Calculated properties

HSE06 gives PdCu2 (C2/m) (+1.2% uniaxial strain along [100]) a mean atomic volume of 13.1 Å^3/atom.
PBEsol gives Zr2Rh2AsP (P-4m2, tetragonal) a mean atomic volume of 17.8 Å^3/atom.
HISS+SOC gives K2YBiS4 (P2/m) (+0.75% uniaxial strain along [100]) a mean atomic volume of 26.5 Å^3/atom.
PBEsol gives Al6P2AsSb3 (P3m1, trigonal) a mean atomic volume of 25.0 Å^3/atom.
r2SCAN gives the beryllium zinc oxide BeZnO2 (I-42d, tetragonal) a mean atomic volume of 9.0 Å^3/atom.
MACE-MPA-0 (machine-learned potential) predicts that the sodium silver oxide NaAgO2 (C2/m, monoclinic) has a mean atomic volume of 13.7 Å^3/atom.
PBEsol predicts that Sc4Ga5Si3 (Cm) has a mean atomic volume of 17.2 Å^3/atom.
optB88-vdW predicts that MgLaGa2 (P4/mmm) has a mean atomic volume of 23.8 Å^3/atom.
HSE06 gives WTiSi3C5 (P3m1, trigonal) (-1.6% uniaxial strain parallel to [11-20]) a mean atomic volume of 11.2 Å^3/atom.
OFR2 gives Ti3ReNi2 (P4/mmm) a mean atomic volume of 13.8 Å^3/atom.
In the lab, SrAg5 (P6/mmm) shows a volume of 21.47 Å³/atom (diffraction). HISS predicts that SrAg5 (P6/mmm) has a mean atomic volume of 22.4 Å^3/atom.
SevenNet-l3i5 (machine-learned potential) predicts that intermetallic W2RuNi (I4/mmm, tetragonal) has a mean atomic volume of 14.4 Å^3/atom.